DFT results

Task: estimate the HSE06 result for a thin (001)-oriented layer of As2 Ca2 Pt1 (ca. 10 Å thick, in the ordered crystal's own setting, outermost As sites occupied by Bi).
Answer: WF 4.73 eV

Q: What does LDA give for Hg substituting for Ga in Sc6Ga2N (space group Fm-3m) (1 in 8) (remark: doubtful: it includes the strain energy of another functional's geometry)?
A: The ΔE$_{sub}$ is -0.12 eV.

Task: estimate the MACE-MPA-0 (machine-learned potential) result for ScCoTiSi2 (space group C2/m).
Answer: bulk modulus B 145 GPa

Q: What does PBEsol give for Al5 Ni4 Ru1 (space group P4/m, tetragonal)?
A: The average DOS within approximately ±0.4 eV of the Fermi level is 0.452 states/eV per atom.

Task: estimate the PBEsol result for Ni1 Zr8 (space group I4/mmm, tetragonal).
Answer: average DOS within approximately ±0.4 eV of the Fermi level 1.370 states/eV per atom

Task: estimate the PBEsol result for KAgSe (space group P4/nmm).
Answer: mean atomic volume 25.1 Å³/atom
When it is measured, the volume is 25.84 Å³/atom (diffraction).

Q: What does r2SCAN+D3(BJ) give for the (110) surface of HfZr2CN2 (space group I4/mmm) (9.1 Å film)?
A: The surface formation energy is 1.98 J/m^2.

Q: What does PBEsol give for Ta$_{\mathrm{Hf}}$ in Hf1 O5 Y2 (space group C2/c, monoclinic) (1 in every 4 substituted)?
A: The total magnetization of the cell is 1 μ_B and the largest local magnetic moment (spin contribution) is 0.335 μ_B.

Task: estimate the PBEsol result for neutral Sr$_{\mathrm{Ba}}$ in Ba1 Mg1 Sr2 (space group C2/m, monoclinic) (supercell of 32 atoms).
Answer: average DOS within approximately ±0.4 eV of the Fermi level 1.181 states/eV per atom

Q: What does PBEsol give for the (010) surface plane of Al1 As1 Ga1 Sb1 (space group Pmc2$_1$, orthorhombic) (21.6 Å thick film)?
A: The ionization potential is 4.62 eV.

Task: estimate the HSE06 result for the (11-20) surface plane of Fe1 Pd3 (space group R-3m, rhombohedral) (8.2 Å thick film).
Answer: calculated band gap 0.00 eV
Experiment gives bulk Fe1 Pd3 (Pm-3m) a band gap of 0 eV (a metal, no gap).

Q: What does AM05 give for Bi1 Mn1 O6 Sr2 (space group C2/m, monoclinic)?
A: The net magnetization is 0.32 Bohr magnetons per atom.

Task: estimate the r2SCAN+rVV10 result for the (11-20) surface of Ti3Pt2NiSi3 (space group P3m1) (4.1 Å film).
Answer: ionization potential 4.18 eV

Q: What does HSE03 give for the (100) surface plane of Ag2 B1 Ga1 O4 (space group I-4, tetragonal) (9.7 Å thick film)?
A: The electron affinity (EA) is 3.86 eV.

Q: What does PBEsol give for double perovskite Ba$_2$MgMoO$_6$?
A: The isotropic aggregate V$_P$ is 6.243 km s⁻¹, the transverse acoustic velocity v$_T$ in polycrystalline form is 3.609 km s⁻¹ and the θ$_D$^el is 506.8 K.

Q: What does mBEEF give for neutral Va$_{\mathrm{Ge}}$ (site 3 of 5) in ordered Sn$_{0.25}$Ge$_{0.75}$ (space group C2, monoclinic) (36-atom host supercell, Sn-rich regime) (remark: doubtful: it includes the strain energy of another functional's geometry)?
A: The energy of formation is 2.55 eV.

Q: What does HSE06 give for a neutral As vacancy in Ba2Ag2AsSb (space group P-6m2) (24-atom cell) (remark: doubtful)?
A: The total magnetization of the cell is 0.500 μ_B and the largest local magnetic moment (spin contribution) is 0.026 μ_B.

Q: What does HSE06 give for the (100) surface of In4AlAs2Sb3 (space group Imm2) (8.9 Å film)?
A: The calculated minimum direct band gap is 1.293 eV.

Q: What does rVV10 give for N$_{\mathrm{Se}}$ (site 3 of 5) in ordered Hf$_{0.6}$Ti$_{0.4}$Se$_2$ (space group P-3m1, trigonal) (1 in every 30 substituted)?
A: The ΔE$_{sub}$ is 0.34 eV.

Task: estimate the PBEsol result for Ca1 P1 Pt1 (space group P-6m2, hexagonal).
Answer: ΔE$_f$ -1.15 eV/atom

Task: estimate the PBEsol result for Al3 Cu1 Ir2 Ru2 (space group R-3m, rhombohedral).
Answer: elastic constant C$_{33}$ 442.1 GPa, elastic constant C$_{44}$ 109.7 GPa, polycrystalline Poisson's ratio ν (Hill average) 0.280, isotropic aggregate V$_P$ 5.890 km s⁻¹, transverse acoustic velocity v$_T$ in polycrystalline form 3.256 km s⁻¹ and θ$_D$^el 458.4 K

Q: What does r2SCAN+SOC give for the (110) surface of Ba3Pb5 (space group Cmcm) (14.0 Å film)?
A: The WF is 2.81 eV.

Q: What does optB88-vdW give for Hf5 Te4 (space group I4/m, tetragonal)?
A: The average DOS within approximately ±0.4 eV of the Fermi level is 0.583 states/eV per atom.

Q: What does SevenNet-0 (machine-learned potential) give for Co2 Cu1 Ni1 (space group P3m1, trigonal)?
A: The mean atomic volume is 11.2 Å³/atom.

Task: estimate the MACE-MPA-0+D3(BJ) (machine-learned potential) result for the (010) surface plane of Al2 N1 P1 (space group Cm, monoclinic) (6.9 Å thick film).
Answer: surface formation energy 1.34 J/m^2

Task: estimate the HSE06 result for rutile VO$_2$.
Answer: spin polarization near the Fermi level 99.92 % and largest local magnetic moment (spin contribution) 0.891 μ_B

Q: What does AM05 give for neutral Va$_{\mathrm{Ca}}$ in Ca2 In1 Ni4 Si3 (space group P-4m2, tetragonal) (30-atom supercell, elemental reference states) (remark: doubtful: it includes the strain energy of another functional's geometry)?
A: The energy of formation is 3.94 eV.

Q: What does PBEsol give for neutral Va$_{\mathrm{Mn}}$ (next to 6 Mn and 8 Nb) in Al1 Mn5 Nb4 (space group P4/mmm, tetragonal) (40-atom supercell, elemental reference states)?
A: The energy of formation is 1.86 eV.

Task: estimate the r2SCAN result for Co4 Rh3 (space group Imm2, orthorhombic).
Answer: net magnetization 1.54 Bohr magnetons per atom

Q: What does vdW-DF3-opt2 give for S2 Sb1 Te3 Y6 (space group C2/m, monoclinic) (remark: doubtful: it includes the strain energy of another functional's geometry)?
A: The ΔE$_f$ is -1.64 eV/atom.

Q: What does PBEsol give for Al5P3As2 (space group C2)?
A: The bulk modulus B is 81 GPa.

Q: What does HSE06+D3(BJ) give for Bi1 Ni1 Zr1 (space group Cmcm, orthorhombic)?
A: The average DOS within approximately ±0.2 eV of the Fermi level is 0.442 states/eV per atom.